| Compound | Space group | System | experimental value | Theory | Remark | Result |
|---|---|---|---|---|---|---|
| Ba2BiTaO6 | I4/m | Vac_{Ba}^0, 30-atom cell | Ba2BiTaO6 (R-3): band gap 3.2 eV (film, 40 nm, optical absorption) | HSE06@PBE | - | calculated widest gap near the Fermi level 2.323 eV; calculated gap between filled and empty levels 1.429 eV |
| Heusler LiPd2Ge | Fm-3m | Al_{Ge}, 25% Al | - | PBEsol | - | density of states within about 0.4 eV of the Fermi level 0.442 states/eV per atom |
| In5As4Sb | R3m | (11-20) surface, 8.7 Å film | - | LDA | doubtful: it includes the strain energy of another functional's geometry | surface energy 0.57 J/m2 |
| TiPd2Zn | P4/mmm | Mn_{Ti}, 12.5% Mn | - | PBEsol | - | density of states within about 0.4 eV of the Fermi level 0.764 states/eV per atom; spin polarisation near the Fermi level -3.07 %; net spin moment of the cell 4.179 μB; largest spin moment on one atom 3.833 μB |
| 2H β-GaSe | - | 2D sheet, 2 layers | - | PBE+D3(BJ) | - | mean distance to the nearest neighbour 2.459 Å; height between the outermost atoms 12.79 Å; mean spacing of the layers 7.981 Å |
| MnS | Cmc21 | Mn_{i}^0, 32-atom cell | - | HSE06 | doubtful | calculated widest gap near the Fermi level 1.411 eV |
| HfZrO4 | Cmmm | (100) surface, 13.7 Å film | - | PBEsol | - | mean distance to the nearest neighbour 2.015 Å; distance between the film's outermost nuclei 13.12 Å; shortest distance between two atoms 1.941 Å |
| MgZnO2 | P3m1 | (11-20) surface, 8.2 Å film | - | PBEsol | - | ionization energy 5.76 eV |
| wulfenite (PbMoO4) | I41/a | - | volume 14.90 Å³/atom (diffraction) | PET-OMat-S (machine-learned potential) | - | volume 15.5 Å³/atom |
| ordered Hf0.5Zr0.25Ti0.25O2 | P2/m | - | - | optB88-vdW | doubtful: it includes the strain energy of another functional's geometry | energy of formation -3.68 eV/atom |
| SrCl2 | Pnnm | (010) surface, 16.6 Å film | - | HSE06@PBE | - | ionization energy 8.57 eV |
| Mg4SnPbO8 | F-43m | - | - | PBEsol+D3(BJ) | doubtful | hole mass (harmonic mean over directions) 0.523 m_e |
| fcc Sc | - | Ag_{Sc}, 1 in 27 | - | PBEsol | doubtful: the k-mesh, or the interpolation on it, may be too coarse | density of states within about 0.4 eV of the Fermi level 1.772 states/eV per atom |
| ordered Zr0.5Ti0.5O2 | Pmma | Nb_{Ti}, 25% Nb | undoped Zr0.5Ti0.5O2 (alloy, Pbcn): band gap 3.65 eV (diffuse reflectance at room temperature) | HSE03 | - | calculated widest gap near the Fermi level 3.190 eV; calculated gap between filled and empty levels 0.000 eV |
| ordered AgIn0.5Ga0.5Se2 | I-4 | Vac_{Se}^0, 32-atom cell, from the pure elements | - | r2SCAN | doubtful: it includes the strain energy of another functional's geometry | defect formation energy 2.23 eV |
| NbNO | I41md | (110) surface, 5.6 Å film | - | PBE | - | ionization energy 6.38 eV |